First-principles data

Q: What does r²SCAN give for C₄RbSe₈Ta₈ in #156?
A: The formation energy is -0.95 eV per atom.

Task: estimate the HSE06 result for niobium molybdenum rhenium oxide (Nb₇Mo₄ReO₃₂) in #1.
Answer: formation energy -2.32 eV per atom

Task: estimate the r²SCAN result for intermetallic Mg₂Zn in #147.
Answer: formation energy -0.05 eV per atom

Task: estimate the r²SCAN result for intermetallic ZrNi₄Ag in #216.
Answer: formation energy -0.32 eV per atom

Task: estimate the r²SCAN result for intermetallic Zr₃Ag₂Al in #123.
Answer: formation energy -0.19 eV per atom

Q: What does r²SCAN give for intermetallic TiW₇ in #123?
A: The formation energy is -0.07 eV per atom.

Task: estimate the r²SCAN result for ordered Hf₀.₅Zr₀.₅NiGe in #115.
Answer: formation energy -0.83 eV per atom

Q: What does r²SCAN give for RhPtGe in F-43m?
A: The formation energy is -0.51 eV per atom.

Q: What does r²SCAN give for gold gallium oxide (AuGaO₂) in #166?
A: The formation energy is -1.32 eV per atom.

Q: What does r²SCAN give for intermetallic LiZr₂Zn₃ in #166?
A: The formation energy is -0.23 eV per atom.

Task: estimate the r2SCAN+rVV10 result for Na2TiAs2 in Ibam.
Answer: formation energy -0.70 eV per atom

Measurements on CrSb (P63/mmc) find a formation enthalpy of -5.999 kJ/mol (powder, 298 K, high-temperature direct synthesis calorimetry).
Task: estimate the r2SCAN+rVV10 result for NiAs-type CrSb in #194.
Answer: formation energy -0.15 eV per atom

Q: What does r²SCAN give for O₅Te₂ in #4?
A: The formation energy is -1.00 eV per atom.

Experiment gives Bi2Se3 (R-3m) a formation enthalpy of -139.95 kJ/mol.
Task: estimate the r²SCAN result for orthorhombic Bi2Se3 in Pnma.
Answer: formation energy -0.42 eV per atom

Q: What does r2SCAN+rVV10 give for Ba4CaTeO8 in Cmmm?
A: The formation energy is -2.73 eV per atom.

Task: estimate the r2SCAN+rVV10 result for chalcopyrite LiInS2 in I-42d.
Answer: formation energy -1.12 eV per atom

Task: estimate the r²SCAN result for Ca₃Si₂Te₆ in #163.
Answer: formation energy -1.08 eV per atom

Task: estimate the r²SCAN result for intermetallic MgCuZn in #74.
Answer: formation energy -0.21 eV per atom

Task: estimate the r²SCAN result for BO₆Y₃ in #36.
Answer: formation energy -3.55 eV per atom

Q: What does r²SCAN give for Cu24Ge7Sb in Imm2?
A: The formation energy is 0.03 eV per atom.

Task: estimate the r²SCAN result for RbHf2Zr2N5 in R3m.
Answer: formation energy -1.70 eV per atom

Task: estimate the r²SCAN result for YCoGe in P4/nmm.
Answer: formation energy -0.65 eV per atom

Q: What does r²SCAN give for gadolinium gallium oxide (GdGaO₃) in #62?
A: The formation energy is -2.94 eV per atom.

Task: estimate the r²SCAN result for LiBaPd in Pnma.
Answer: formation energy -0.40 eV per atom